Computed values

| crystal | symmetry | case | theory | remark | result | observed |
|---|---|---|---|---|---|---|
| tetragonal W2S5O | I4/mmm, tetragonal | - | r2SCAN | - | volume 22.9 Å³ per atom | - |
| orthorhombic Ga6P5As | Pmm2, orthorhombic | neutral P vacancy (site 1 of 3), supercell of 24 atoms | PBE | doubtful | net spin moment of the cell 0.442 μB; largest spin moment on one atom 0.058 μB | - |
| trigonal Cs3CdPb2F9 | P-3m1, trigonal | - | HSE06@PBE | - | calculated band gap 4.97 eV | - |
| orthorhombic AgMg2GaS4 | Pmn2_1, orthorhombic | - | r2SCAN | - | energy of formation -1.15 eV per atom | - |
| tetragonal LaBiAl2O6(100) surface | I-42m, tetragonal | 8.1-Å-thick slab | PBE | - | ionization potential 5.95 eV | - |
| trigonal InGaAlSb3(11-20) surface | P3m1, trigonal | 4.4-Å-thick slab | HSE06 | - | electron affinity 3.55 eV | - |
| monoclinic MoSTe | Cm, monoclinic | freestanding sheet, 3 layers thick | rVV10 | doubtful | ionization potential 5.47 eV | - |
| rhombohedral TaNbCN(11-20) surface | R3m, rhombohedral | 6.3-Å-thick slab | PBEsol | - | mean distance to the nearest neighbour 2.086 Å; distance between the film's outermost nuclei 4.757 Å; shortest distance between two atoms 2.024 Å | - |
| rhombohedral PbMg3Se2Te2 | R3m, rhombohedral | Ag substitutional on Mg (site 1 of 3), 1/12 substitution | PBE | - | lattice constant a 4.145 Å; lattice constant c 41.77 Å; mean distance from the doped site to its 6 nearest neighbours 2.924 Å; change in volume per atom 0.039 % | - |
| zinc-blende Si0.5Ge0.5(110) surface | F-43m, cubic | 7.8 Å thick hydrogen-passivated film | PBE0@PBE | - | calculated band gap 2.49 eV | Si0.5Ge0.5 (alloy, amorphous): optical gap 1.45 eV (film, hydrogenated a-Si,Ge:H, about 50 at.% Ge, glow discharge, Tauc plot) |
| hexagonal cadmium(II) selenide | - | - | PBEsol | - | volume 28.2 Å³ per atom | volume 28.05 Å³/atom (diffraction) |
| trigonal ordered Si0.5Sn0.5 | P3m1, trigonal | - | revPBE | - | density of states within about 0.4 eV of the Fermi level 0.109 states/eV per atom | - |
| trigonal Ga2AlN3 | P3m1, trigonal | neutral Al on the Ga site (site 1 of 4), 48-atom supercell, referenced to the pure elements | PET-OMat-S (machine-learned potential) | - | defect formation energy -1.89 eV | - |
| PtZrSnSe6 | - | sheet | PBEsol | - | lattice constant a 6.427 Å; height between the outermost atoms 3.077 Å | - |
| Cd2PCl | - | (11-20) film, about 9 Å thick (on the ordered crystal's own axes), with As for the outermost P | HSE06@PBE | - | electron affinity 4.04 eV | - |
| Au2Cu | P-3m1 | (0001) surface, 13.3 Å film | PBEsol | - | density of states within about 0.2 eV of the Fermi level 0.291 states/eV per atom | - |